DFT results

1. BaCaSe2 [R-3m]: DFT-PBEsol (remark: without LO-TO splitting) highest Γ-point phonon frequency 207 cm^-1
2. tetragonal Ag2ZnGeTe4 [I-4]: DFT-r2SCAN (remark: without LO-TO splitting) highest Γ-point phonon frequency 214 cm^-1
3. rhombohedral Na7TaO6 [R3]: DFT-PBEsol (remark: without LO-TO splitting) highest Γ-point phonon frequency 663 cm^-1
4. MgLu2HfO6 [R-3]: DFT-r2SCAN (remark: without LO-TO splitting) highest Γ-point phonon frequency 681 cm^-1
5. Ge4SSeTe2 [R3m], -1% biaxial strain in the (0001) plane: DFT-PBEsol (remark: without LO-TO splitting) highest Γ-point phonon frequency 229 cm^-1
6. PbCu2O3 [Cmmm]: DFT-HSE06 (remark: without LO-TO splitting) highest Γ-point phonon frequency 582 cm^-1
7. rhombohedral Ga5N2P2As [R3m]: DFT-PBEsol (remark: without LO-TO splitting) highest Γ-point phonon frequency 602 cm^-1
8. orthorhombic B4P2AsSb [Amm2]: PET-OMAD-S+D3(BJ) (machine-learned potential) (remark: without LO-TO splitting) highest Γ-point phonon frequency 757 cm^-1
9. orthorhombic La2NiZn [Amm2], P = 3 GPa: PET-OMat-S (machine-learned potential) (remark: without LO-TO splitting) highest Γ-point phonon frequency 182 cm^-1
10. orthorhombic RbAgH2I4 [I222]: MACE-MPA-0 (machine-learned potential) (remark: without LO-TO splitting) highest Γ-point phonon frequency 931 cm^-1
11. trigonal In2GaAlP4 [P3m1], P = 8 GPa: GFN1-xTB (tight binding) (remark: without LO-TO splitting) highest Γ-point phonon frequency 442 cm^-1
12. tetragonal Cr4C5 [I4/m]: DFT-HSE06 (remark: without LO-TO splitting) highest Γ-point phonon frequency 703 cm^-1
13. cubic HfPdZn2 [F-43m]: MACE-MPA-0 (machine-learned potential) (remark: without LO-TO splitting) highest Γ-point phonon frequency 168 cm^-1
14. orthorhombic LuMoN3 [Ama2]: DFT-PBEsol (remark: without LO-TO splitting) highest Γ-point phonon frequency 907 cm^-1
15. rhombohedral In3Ga2P3Sb2 [R3m], +3% [1-100] uniaxial strain: DFT-PBEsol (remark: without LO-TO splitting) highest Γ-point phonon frequency 340 cm^-1
16. fct FePt: AM05 (remark: without LO-TO splitting) highest Γ-point phonon frequency 237 cm^-1
17. tetragonal LaRuSn [P4/nmm]: HSE12s (remark: without LO-TO splitting) highest Γ-point phonon frequency 212 cm^-1
18. rhombohedral RbLi2SbBr6 [R-3], (0001)-plane biaxial strain: +1.6%: DFT-HSE06 (remark: without LO-TO splitting) highest Γ-point phonon frequency 248 cm^-1
19. monoclinic Be2ZnCdS4 [Pc], constrained to the Be2ZnCdSe4 lattice: SevenNet-0 (machine-learned potential) (remark: without LO-TO splitting) highest Γ-point phonon frequency 479 cm^-1
20. rhombohedral In2Al2As3Sb [R3m]: rev-vdW-DF2 (remark: without LO-TO splitting) highest Γ-point phonon frequency 340 cm^-1
21. cubic Nb2CrMn [Fm-3m], -1% [001] uniaxial strain: DFT-r2SCAN (remark: without LO-TO splitting) highest Γ-point phonon frequency 274 cm^-1
22. tetragonal Ag2ScInS4 [I-4]: DFT-r2SCAN (remark: without LO-TO splitting) highest Γ-point phonon frequency 349 cm^-1
23. NiCu3In2 [P-3m1]: DFT-HSE06 (remark: without LO-TO splitting) highest Γ-point phonon frequency 188 cm^-1
24. orthorhombic Sc4As3S [Cmmm], (001) biaxial strain, ε∥ = +2%, ε⊥ = 0: DFT-PBEsol (remark: without LO-TO splitting) highest Γ-point phonon frequency 271 cm^-1
25. monoclinic YWN3 [Pm]: DFT-PBEsol (remark: without LO-TO splitting) highest Γ-point phonon frequency 916 cm^-1
26. fluorite ThO2, P = 12 GPa: DFT-r2SCAN (remark: without LO-TO splitting) highest Γ-point phonon frequency 487 cm^-1 [expt.: ThO2 (Fm-3m): highest zone-centre phonon = 466 cm⁻¹ (by Raman spectroscopy, on a single crystal)]
27. monoclinic AlIn3P3Sb [Pm]: DFT-PBEsol (remark: without LO-TO splitting) highest Γ-point phonon frequency 414 cm^-1
28. orthorhombic Ta5Ru [Cmmm], +1.5% [100] uniaxial strain: PET-OMat-S (machine-learned potential) (remark: without LO-TO splitting) highest Γ-point phonon frequency 190 cm^-1
29. RbCl2 [C2/m]: DFT-HSE06 (remark: without LO-TO splitting) highest Γ-point phonon frequency 447 cm^-1
30. LaFe2Ge2 [I4/mmm]: rev-vdW-DF2 (remark: without LO-TO splitting) highest Γ-point phonon frequency 310 cm^-1
31. rhombohedral Al7N3Sb4 [R3], constrained to the Ga7N3Sb4 lattice: PET-OMat-S (machine-learned potential) (remark: without LO-TO splitting) highest Γ-point phonon frequency 493 cm^-1
32. hexagonal Cu2AsTe [P-6m2]: DFT-PBEsol (remark: without LO-TO splitting) highest Γ-point phonon frequency 223 cm^-1